compound & symmetry & theory & remark & bulk modulus [GPa] & measured \\
\hline
rock-salt SnP & Fm-3m & r2SCAN meta-GGA & - & 82 & - \\
YInAl2O6 & R3 & MACE-MPA-0 (machine-learned potential) & - & 175 & - \\
HgGeSe2 & Pmn21 & DFT (PBE) & doubtful: it relaxed to a cell whose proportions differ from the given one's by over 8% & 22 & - \\
Zr4AsP7 & Pm & PET-OMat-S (machine-learned potential) & - & 119 & - \\
Sn2SiGe3 & Cm & SevenNet-l3i5 (machine-learned potential) & - & 58 & - \\
InGaAl2As2Sb2 & Fmm2 & PBE+D3(BJ) & - & 57 & - \\
In6P3SbAs2 & P31m & DFT (PBEsol) & - & 57 & - \\
half-Heusler LiZnAs & - & DFT (PBE) & - & 55 & - \\
YScAl2N4 & P1 & MACE-MPA-0 (machine-learned potential) & - & 116 & - \\
CoCu3 & C2/c & MEAM (force field) & - & 158 & - \\
In4SbP3 & P-43m & PET-OMAD-S (machine-learned potential) & - & 57 & - \\
Pt2GeSi & Pmn21 & SevenNet-0 (machine-learned potential) & - & 136 & - \\
Y2GaSc9N12 & C2/m & MACE-MPA-0+D3(BJ) (machine-learned potential) & - & 191 & - \\
Pd2GeSi & Pmn21 & MACE-MPA-0 (machine-learned potential) & - & 124 & - \\
MnFePtGa & F-43m & DFT (PBE) & - & 188 & - \\
HfZrC & Pmn21 & DFT-LDA & - & 182 & - \\
NaLi2C3 & Imm2 & DFT (PBEsol) & - & 31 & - \\
Co2Ni2GeSi3 & Pm & PET-OMat-S (machine-learned potential) & - & 168 & - \\
Co2NiFe & P4/mmm & PET-OMat-S (machine-learned potential) & - & 173 & - \\
LaYScAlO6 & R3 & SevenNet-l3i5 (machine-learned potential) & - & 154 & - \\
Al2CoRu & P4/mmm & DFT (PBE) & - & 191 & - \\
ScInAlGaO6 & R3 & MACE-MPA-0 (machine-learned potential) & - & 183 & - \\
rock-salt ScN & Fm-3m & r2SCAN+rVV10 & - & 215 & bulk modulus = 221 GPa (powder, synchrotron XRD in a diamond anvil cell to 53.9 GPa) \\
Y2Sc2InN5 & C2/m & PET-OMat-S+D3(BJ) (machine-learned potential) & - & 173 & - \\
WMo6 & R-3 & EAM (force field) & - & 277 & - \\
Sn2GeSi5 & Amm2 & r2SCAN meta-GGA & - & 76 & - \\
Al3PAsSb & P3m1 & MACE-MPA-0 (machine-learned potential) & - & 72 & - \\
SiC7 & P-43m & DFT (PBEsol) & - & 350 & - \\
Al2AsP & P4/mmm & DFT (PBE) & - & 91 & - \\
Cd6S3Te2Se & P31m & Stillinger-Weber (force field) & - & 52 & - \\
Hg3Zn3STe5 & P3m1 & DFT-LDA & - & 52 & - \\
MnZnF2Cl2 & Cmmm & DFT (PBEsol) & - & 77 & - \\